Computed values

[r2SCAN+rVV10, at 0 K, by one route] hexagonal LuGaO3 (lutetium gallium oxide) (P63cm, #185): spontaneous polarisation = 8.0 μC/cm²
[r²SCAN] Ba5Ta4O15 (P-3m1): lattice thermal conductivity along a at 300 K by the Boltzmann equation in r2SCAN = 3.87 W/(m K), lattice thermal conductivity along b at 300 K by the Boltzmann equation in r2SCAN = 3.87 W/(m K), lattice thermal conductivity along c at 300 K by the Boltzmann equation in r2SCAN = 2.36 W/(m K), free path beyond which half of the heat is carried at 300 K by the Boltzmann equation in r2SCAN = 14.4 nm, mean lattice thermal conductivity with one isotope of each element at 300 K by the Boltzmann equation in r2SCAN = 3.38 W/(m K), share of the heat-carrying phonons' scattering that is by four-phonon collisions at 300 K by the Boltzmann equation in r2SCAN = 8.6 %
[r2SCAN+U] NiTeO4 (P21/c) (remark: with a line 93% as strong at 464 cm⁻¹): frequency of the strongest infrared line = 645 cm⁻¹
[MPB, on r2SCAN with the gap of HSE06] GaSiO3 (P-31m): least pitch of two waveguides at 532 nm = 1263 nm
[Meep, on r2SCAN+rVV10] Mg4CoNi2C5 (P-1), gap: own, wavelength: 193, period: 100, width: 30, height: 150: wire-grid extinction ratio at 193 nm = 23.5 dB, wire-grid transmittance at 193 nm = 28 %
[r²SCAN] orthorhombic YCu2 intermetallic (Imma, #74): net moment = 0.00 μB/atom
[r2SCAN+rVV10] orthorhombic Ba2GeSe (Cmcm, #63): density = 5.06 g/cm³, energy above competing phases = 40 meV/atom, cohesive energy = 4.33 eV/atom, states at Fermi level = 0.21 per eV per atom
[strained cells' stresses (r2SCAN+rVV10)] Cd4BeTe5 (I-4): longitudinal modulus, as AMSET was given it = 69 GPa
[Boltzmann equation in r2SCAN+rVV10] Cu3GaTe4 (I-42m), temperature: 300 (remark: without scattering by electrons; metallic, and in good metals electrons carry most of the heat; the lattice part leaves out scattering by electrons, so may be too high): mean lattice thermal conductivity in r2SCAN with dispersion forces at 300 K = 12.64 W/(m K), lattice thermal conductivity in its worst direction at 300 K by the Boltzmann equation in r2SCAN = 12.34 W/(m K), ratio of the best direction's lattice thermal conductivity to the worst's at 300 K by the Boltzmann equation in r2SCAN = 1.04
[r2SCAN+rVV10] rhombohedral V3MoO6 (vanadium molybdenum oxide) (R32, #155), (0001)-oriented surface: surface energy = 1.95 J/m2
[r2SCAN+U] CrNbO4 (C2/m): shear modulus = 73 GPa, Young's modulus = 192 GPa; vs experiment: CrNbO4 (alloy, P42/mnm): shear modulus = 100 GPa, Young's modulus = 253 GPa
[the bands' velocities (r2SCAN, with PBEsol's spin-orbit correction)] hexagonal Ir3Zn intermetallic (P63/mmc, #194), spin-orbit: if heavy: plasma energy in r2SCAN = 2.60 eV